First-principles data

formula & symmetry & system & functional & result & measured \\
\hline
Cs2AgScF6 (cesium silver scandium fluoride) & Fm-3m & - & r²SCAN & density 4.90 g/cm³; energy above competing phases -21 meV/atom; cohesive energy 4.57 eV/atom & - \\
Pa3U & I4/mmm & - & GGA-PBE & volume 23.7 Å³/atom & - \\
Tl2Y2SnS5 (thallium yttrium tin sulfide) & R3m & - & HSE & theoretical band gap 0.72 eV & - \\
CoCr5O9 & P-3 & - & r2SCAN+U & density 5.39 g/cm³; energy above competing phases 37 meV/atom & - \\
SrAlSnH (strontium aluminum tin hydride) & P3m1 & - & HSE & theoretical band gap 1.02 eV & - \\
LuAcWO6 (lutetium actinium tungsten oxide) & P-31c & - & r²SCAN & density 8.29 g/cm³; energy above competing phases 59 meV/atom; cohesive energy 6.88 eV/atom & - \\
Cu2AsP3 & P-1 & - & r²SCAN & volume 16.8 Å³/atom & - \\
PdTe2 & P-3m1 & - & r²SCAN & bulk modulus 53 GPa & bulk modulus = 59 GPa (trigonal layered CdI2-type, powder, 300 K, high-pressure XRD) \\
bismuth iron oxide & Cm & - & r2SCAN+U & net magnetic moment 0.00 μB/atom & BiFeO3 (perovskite): saturation moment per atom = 0.01 μB (in a saturating field, 5 K, weak ferromagnetism of canted antiferromagnet, epitaxial film, SQUID magnetometry) \\
SnP2S & Pmn2_1 & - & r2SCAN+rVV10 & volume 22.1 Å³/atom & - \\
Pd2GaSi (palladium gallium silicide) & P2_1 & - & r²SCAN & formation energy -0.52 eV/atom & - \\
Mn4Fe3ZnC2 (manganese iron zinc carbide) & Pmmm & - & r²SCAN & largest atomic moment 4.28 μB; magnetisation 1.17 T; size of the spin polarisation at Fermi level 9 %; lead of parallel spins over the best other order -32 meV per magnetic atom & - \\
AuBr & Cmme & - & r2SCAN+D4 & formation energy -0.13 eV/atom & AuBr (phase not stated): formation enthalpy = -3.34 kcal/mol (298.15 K) \\
CsAg3TiO4 (cesium silver titanium oxide) & P-43m & - & r2SCAN+rVV10 & formation energy -1.33 eV/atom & - \\
Tl2FeVF6 (thallium iron vanadium fluoride) & Immm & - & r2SCAN+U & formation energy -2.46 eV/atom & - \\
K8Ni2Mo3O16 & P1 & - & r2SCAN+U & density 2.90 g/cm³; energy above competing phases 38 meV/atom & - \\
lithium silicofluoride & P2_12_12 & - & HSE & theoretical least direct gap 10.86 eV; density 2.90 g/cm³; energy above competing phases -60 meV/atom & Li2SiF6 (trigonal, P321): density = 2.914 g/cm³ (X-ray density) \\
antimony sesquioxide & Fd-3m & - & GGA-PBE & density 5.00 g/cm³; energy above competing phases -82 meV/atom; cohesive energy 4.23 eV/atom & density = 5.5 g/cm³ (senarmontite, specific gravity of mineral); Sb2O3 (phase not stated): cohesive energy = 4.0547 eV per atom (0 K) \\
intermetallic ScMg2Cu & Cmcm & - & r²SCAN & volume 19.6 Å³/atom & - \\
KLi3CuBr5 (potassium lithium copper bromide) & P2_1 & - & r2SCAN+rVV10 & net magnetic moment 0.00 μB/atom & - \\
intermetallic HfTiNi2Ir4 & I4/mmm & - & r²SCAN & density 16.52 g/cm³; energy above competing phases 27 meV/atom; cohesive energy 6.79 eV/atom; states at Fermi level 0.59 per eV per atom & - \\
FeSbO4 & Cm & - & r²SCAN & density 6.03 g/cm³; energy above competing phases 11 meV/atom; cohesive energy 4.69 eV/atom & FeSbO4 (rutile, P42/mnm): density = 6 g/cm³ (powder) \\
Li4MgAs2 (lithium magnesium arsenide) & R-3m & - & r²SCAN & net magnetic moment 0.00 μB/atom & - \\
K3CrF6 (potassium chromium fluoride) & Fm-3m & - & r2SCAN+U+rVV10 & density 2.89 g/cm³; energy above competing phases 30 meV/atom & - \\
Mg4Cr3O13 (magnesium chromium oxide) & P-43m & - & r2SCAN+U & density 1.43 g/cm³; energy above competing phases 151 meV/atom & - \\
Ag2HgO2 (silver mercury oxide) & P4_12_12 & - & HSE & net magnetic moment 0.00 μB/atom & - \\
Cs6MgSi8 (cesium magnesium silicide) & Pa-3 & - & r²SCAN & formation energy -0.14 eV/atom & - \\
Li2BaSnSe4 (lithium barium tin selenide) & I-42m & - & r2SCAN+rVV10 & density 4.54 g/cm³; energy above competing phases -35 meV/atom; cohesive energy 3.83 eV/atom & - \\
Cs2PtAs2 (cesium platinum arsenide) & Cmcm & start: r²SCAN & G0W0@r2SCAN & least direct gap by G0W0 from r2SCAN 2.31 eV; excess of the least direct gap over the band gap by G0W0 from r2SCAN 0.24 eV & - \\
chalcostibite copper antimony disulphide & Pnma & - & r2SCAN+rVV10 & net magnetic moment 0.00 μB/atom & - \\
Pb2HfTiO6 (lead hafnium titanium oxide) & R3m & - & HSE & formation energy -2.45 eV/atom & - \\
Cs4Cu3F8 (cesium copper fluoride) & Immm & - & GGA-PBE & density 4.02 g/cm³; energy above competing phases 71 meV/atom; cohesive energy 3.56 eV/atom & - \\